r2SCAN+U+rVV10 predicts that Mn2OCl2 (I4/mmm) has a maximum altermagnetic spin splitting of 1.71 eV, an average altermagnetic (AM) splitting of opposite-spin bands of 0.558 eV and an energy of the lowest non-altermagnetic order relative to the lowest altermagnetic order of 0.1 meV per magnetic atom. r2SCAN+rVV10 predicts that Ti3GdTe6 (C2/m, No. 12) has a largest atom-resolved magnetic moment of 7.02 μ_B, a net magnetization of 0.00 T and a min(E_non-FM) − EFM of -1.8 meV per magnetic atom. r2SCAN+rVV10 gives Mg3GeSe4 (I4/mmm, No. 139) a net spin moment of 0.0 μB per atom. r2SCAN+U gives Mn2LaBaO6 (Fm-3m, No. 225) a net spin moment of 0.7 μB per atom. In the lab, Mn2LaBaO6 (A-site ordered perovskite, tetragonal, P4/mmm) shows a saturation moment per atom of 0.6 μB (in 5 T field, magnetization). hybrid DFT (HSE06) gives CmBO3 (P-1) a calculated energy gap of 5.6 eV. DFT (r2SCAN) gives Fe2CoGe (F-43m) a V/N of 12 Å³/atom. DFT (r2SCAN) predicts that aluminium trifluoride (Pm-3m, No. 221) has a K0 of 136 GPa. Measurements on AlF3 (R-3c) find a bulk modulus of 53.06 GPa (powder, 295 K, diamond-anvil X-ray diffraction). DFT (r2SCAN) gives Ba3InO4F (P-43m) a V/N of 20 Å³/atom. r2SCAN+rVV10 predicts that PdTeSe4 (P-1, No. 2) has a mass density of 6.10 g/cm^3, an E_hull (compound itself excluded from the hull) of 70 meV/atom and an energy of cohesion of 3.06 eV/atom. DFT (r2SCAN) predicts that YCa2Si4 (P-4m2, No. 115) has a net spin moment of 0.1 μB per atom. hybrid DFT (HSE06) predicts that Ga2NH2F5 (C2, No. 5) has a calculated energy gap of 5.9 eV. HSEsol predicts that BeNaAs (F-43m, No. 216) has a V/N of 16 Å³/atom. In experiments on BeNaAs (P63/mmc), the volume is 18.85 Å³/atom (diffraction). DFT (r2SCAN) predicts that PbInCdRh3 (P3m1, No. 156) has a mass density of 12.13 g/cm^3, an E_hull (compound itself excluded from the hull) of 61 meV/atom, an energy of cohesion of 4.01 eV/atom and a density of states at the Fermi energy of 0.73 per eV per atom. r2SCAN+rVV10 gives GaCrO3 (R3c) a ΔHf of -2.3 eV/atom. hybrid DFT (HSE06) predicts that LaLuTa2O8 (C2) has a calculated Eg^dir of 5.83 eV. r2SCAN+U predicts that Cr4Mn3O12 (R3c, No. 161) has a V/N of 10 Å³/atom.